1. Ge5Si3 [P3m1, No. 156], H_i⁰, 32 atoms/cell: DFT (PBE) (remark: doubtful) total spin magnetic moment of the cell 0.248 Bohr magnetons, highest spin magnetic moment among all atomic sites 0.019 Bohr magnetons
2. YLu3Ni4Sb4 [P-43m]: r2SCAN meta-GGA theoretical Eg 0.33 eV
3. W4Ag [I4/mmm], (110) surface, 9.1 Å film: DFT (PBEsol) E_surf 2.51 J/m²
4. TaMoSe4 [Pmmn]: PBE+D3(BJ) V/N 20.4 Å³/atom
5. BiSbSe2Te [R3m], sheet, 3 layers: PBE+D3(BJ) energy of cleavage 0.43 J/m²
6. Ni3Tl2S2 [R-3m, No. 166]: DFT (PBEsol) lattice constant a 5.419 Å, unit cell dimension c 13.70 Å
7. Na2Re2AsP [P4mm, No. 99], Te_P, doped at 1 in 4, biaxially strained by +3% in the (001) plane: DFT (PBE) electronic DOS in a window of about ±0.4 eV centered on the Fermi energy 0.470 states/eV per atom
8. CdHgCl4 [C2/m, No. 12]: DFT-LDA directionally averaged hole effective mass (harmonic mean) 1.208 m_0
9. ScBiSb2Se2Te4, two-dimensional (2D) nanosheet: DFT (PBE) E_form -0.49 eV atom⁻¹
10. NiAl [R-3m], (11-20) surface, 8.2 Å film: optB88-vdW workfunction 4.51 eV; vs observed: NiAl (CsCl structure (B2), Pm-3m): work function = 4.81 eV ((110) face, photoemission low-energy cutoff)
11. In2PSb [P3m1, No. 156], Sb_P⁰, 36-atom cell, μi = μi(pure element): r2SCAN meta-GGA E_f 0.10 eV
12. Cu2TlTe2 [I4/mmm, No. 139], (1 0 1) facet, thickness t = 11.7 Å: DFT (PBE) mean distance to the closest neighbouring atom 2.727 Å, slab thickness between the outermost nuclei 11.13 Å, minimum distance between any two atoms 2.521 Å
13. WSSe [R3m, No. 160], two-dimensional (2D) nanosheet, 2-layer stack: SCAN (remark: doubtful) ionization energy 4.52 eV
14. InGaO3 [R-3, No. 148], (0001) facet, thickness t = 19.1 Å: WC (remark: doubtful: it includes the strain energy of another functional's geometry) E_surf 1.20 J/m²
15. ZrTiSe3Te [Pm, No. 6], two-dimensional (2D) nanosheet, 3-layer stack: PBE+D3(BJ) theoretical Eg 0.00 eV
16. In2AlSb3 [P3m1], neutral In-on-Al antisite, 24-atom cell: PBE+D3 theoretical energy separation between the highest filled and lowest empty states 0.047 eV